Hf₄GeSn₃ [#215], on the lattice of Pb4GeSn3 by GGA-PBEsol (remark: without LO-TO splitting) → top zone-centre optical mode 162 cm⁻¹
Ta₂WReP₄ [#187] by GGA-PBEsol (remark: without LO-TO splitting) → top zone-centre optical mode 441 cm⁻¹
Pb3Ge5 [Pmm2], on the lattice of Sn3Ge5 by SevenNet-l3i5 (machine-learned potential) (remark: without LO-TO splitting) → top zone-centre optical mode 271 cm⁻¹
IrPdCuGa [#216], at 10 GPa by HSE12s (remark: without LO-TO splitting) → top zone-centre optical mode 237 cm⁻¹
FrCsAt2 [P4/mmm], +1.6% biaxial strain in the (001) plane, other dimensions held by GGA-PBEsol (remark: without LO-TO splitting) → top zone-centre optical mode 49 cm⁻¹
AgInSe₂ [#166], +1.5% uniaxial strain along [1-100] by r²SCAN (remark: without LO-TO splitting) → top zone-centre optical mode 179 cm⁻¹; vs measured: unstrained AgInSe2 (I-42d): highest zone-centre phonon = 219 cm⁻¹ (single crystal, polarised far-infrared reflectivity at room temperature)
RbTlPdF₃Br [#6], +2% biaxial strain in the (001) plane, other dimensions held by r²SCAN (remark: without LO-TO splitting) → top zone-centre optical mode 495 cm⁻¹
Pb₄Hg₂Se₄TeS [#8], on the lattice of Cd4Hg2Se4TeS by PET-MAD-S 1.6 (machine-learned potential) (remark: without LO-TO splitting) → top zone-centre optical mode 203 cm⁻¹
Cu₃Ag [#139] by HSE12 (remark: without LO-TO splitting) → top zone-centre optical mode 205 cm⁻¹
Hg₃SnSeTe₃ [#123], on the lattice of Pb3SnSeTe3 by HSE (remark: without LO-TO splitting) → top zone-centre optical mode 116 cm⁻¹
zinc-blende BeSe, -0.5% biaxial strain in the (001) plane by DFT-LDA (remark: without LO-TO splitting) → top zone-centre optical mode 526 cm⁻¹; vs measured: BeSe (F-43m): highest zone-centre phonon = 501 cm⁻¹ (film, Raman scattering)
BaCuAs [#194] by GGA-PBEsol (remark: without LO-TO splitting) → top zone-centre optical mode 187 cm⁻¹
MgC₂ [#136], +1.6% biaxial strain in the (110) plane, other dimensions held by r²SCAN (remark: without LO-TO splitting) → top zone-centre optical mode 1975 cm⁻¹
Cs₂CaH₂F₂ [#139], at 1 GPa by optB88-vdW (remark: without LO-TO splitting) → top zone-centre optical mode 1003 cm⁻¹
InAl₂P₂As [#119] by GFN1-xTB (tight binding) (remark: without LO-TO splitting) → top zone-centre optical mode 389 cm⁻¹
Ba₂CuAuO₄ [#123] by HSE (remark: without LO-TO splitting) → top zone-centre optical mode 614 cm⁻¹
Ba₂NiHg [#160], on the lattice of Ba2NiZn by HSE (remark: without LO-TO splitting) → top zone-centre optical mode 174 cm⁻¹
TaNbSi₂C₄ [#156] by HSE12s (remark: without LO-TO splitting) → top zone-centre optical mode 758 cm⁻¹
Cu₂AlGaS₄ [#82] by PET-OMat-S (machine-learned potential) (remark: without LO-TO splitting) → top zone-centre optical mode 419 cm⁻¹
RbIn₂TlSe₄ [#187], +1% biaxial strain in the (10-10) plane by r²SCAN (remark: without LO-TO splitting) → top zone-centre optical mode 206 cm⁻¹
ZnMg2 [I4/mcm] by GGA-PBEsol (remark: without LO-TO splitting) → top zone-centre optical mode 248 cm⁻¹
SrGeF₆ [#225] by r²SCAN (remark: without LO-TO splitting) → top zone-centre optical mode 661 cm⁻¹
PbTe [#194], +2.4% biaxial strain in the (11-20) plane, other dimensions held by GFN1-xTB (tight binding) (remark: without LO-TO splitting) → top zone-centre optical mode 152 cm⁻¹; vs measured: unstrained PbTe (Fm-3m): highest zone-centre phonon = 31.69 cm⁻¹ (300 K, zone-centre TO phonon)
ZrMn2O6 [P-31m] by GGA-PBEsol (remark: not the ground state; without LO-TO splitting) → top zone-centre optical mode 753 cm⁻¹
SrAuZn₂Sn [#107] by GGA-PBEsol (remark: without LO-TO splitting) → top zone-centre optical mode 169 cm⁻¹
AlB₂N₃ [#115], +0.5% biaxial strain in the (001) plane by GGA-PBEsol (remark: without LO-TO splitting) → top zone-centre optical mode 1143 cm⁻¹
In4N2PAs [Pm] by HSE (remark: without LO-TO splitting) → top zone-centre optical mode 509 cm⁻¹
NaCuHgSnSe₄ [#82], -2.4% biaxial strain in the (110) plane by SevenNet-0 (machine-learned potential) (remark: without LO-TO splitting) → top zone-centre optical mode 202 cm⁻¹
Au₄Ag₂ZnCd [#139], +1% uniaxial strain along [110] by GGA-PBEsol (remark: without LO-TO splitting) → top zone-centre optical mode 166 cm⁻¹
Be3Cd2Zn2Se7 [R3m] by PET-OMAD-S (machine-learned potential) (remark: without LO-TO splitting) → top zone-centre optical mode 537 cm⁻¹
In₆AsSb₅ [#25] by PET-MAD-S 1.6 (machine-learned potential) (remark: without LO-TO splitting) → top zone-centre optical mode 205 cm⁻¹
VMnGa [I4mm], +0.75% uniaxial strain along [001] by HSE (remark: without LO-TO splitting) → top zone-centre optical mode 398 cm⁻¹